First-principles data

When ruthenium (-3.6% equibiaxial strain in (11-20)) is calculated with GFN1-xTB (tight binding) (remark: without LO-TO splitting), the highest-frequency Γ mode without LO–TO splitting is 282 cm^-1.

When SnGe3Te4 (C2/m, #12) is calculated with r²SCAN, the mean distance between the tellurium site and the 6 closest atoms is 3.039 Å.

We ran PET-OMat-S (machine-learned potential) on Ca2FeMoAs4 (P-4m2) (at 6 GPa) and found that its average volume per atom is 18.8 A^3/atom.

When Hf2MoN3 (Immm) is calculated with PET-OMat-S (machine-learned potential) (remark: without LO-TO splitting), the highest-frequency Γ mode without LO–TO splitting is 520 cm^-1.

We ran DFT-LDA on Ge3Si3N8 (C2, #5) (under uniaxial strain of +2.4% in the [001] direction, other dimensions fixed) and found that its CBM effective mass is 0.37 m0.

When AlBN2 (P3m1, #156) (-0.8% equibiaxial strain in (0001)) is calculated with HSE06@PBE, the theoretical smallest direct gap is 6.587 eV.

When NbMnCoAl (F-43m) (-1.5% biaxial strain in the (001) plane) is calculated with PW91, the theoretical bandgap energy is 0.00 eV.

When vacancy-ordered double perovskite Rb2WCl6 (Fm-3m, #225) (-1% equibiaxial strain in (111)) is calculated with GGA-PBEsol, the DOS near EF (about ±0.2 eV) is 1.115 states/eV per atom, the strain energy Es is 0.943 meV per atom and the average in-plane stress (tensile positive) is -0.364 GPa.

We ran GGA-PBEsol on InGaSb2 (P3m1, #156) (+1% equibiaxial strain in (0001)) and found that its strain energy Es is 1.848 meV per atom and its average in-plane stress (tensile positive) is 0.973 GPa.

When MoAlN (P4/nmm, #129) is calculated with BLYP (remark: doubtful: it includes the strain energy of another functional's geometry), the enthalpy of formation is -0.19 eV per atom.

When HfGeSi2O8 (Pm, #6) is calculated with GGA-PBE, the CBM effective mass is 0.58 m0.

When Ga4ScAlN6 (Cm, #8) (uniaxial strain ε = -2.4% along [001]) is calculated with r²SCAN, the hole effective mass mh* harmonically averaged over directions is 0.706 m0, the strain energy Es is 4.814 meV per atom and the tension-positive uniaxial stress is -5.408 GPa.

When Ti2SeTe3 (P3m1, #156) is calculated with PBE+D3(BJ), the C33 is 47.43 GPa, the C44 is 8.19 GPa and the Voigt-Reuss-Hill Poisson ratio ν_VRH is 0.346.

We ran SevenNet-0+D3(BJ) (machine-learned potential) on a 2D form of arsenic trioxide and found that its enthalpy of formation is -1.19 eV per atom.

We ran r²SCAN on Ge2SSe (Pmn21, #31) (uniaxial strain ε = -1.5% along [100]) and found that its theoretical smallest direct gap is 1.258 eV. Measurements on unstrained Ge2SSe (alloy, Pnma) find a smallest direct gap of 1.38 eV (polarised absorption and photoreflectance).

We ran GGA-PBE on LiBiGe2O6 (P4/mmm) (at 6 GPa) and found that its ΔV/V is -3.172 %.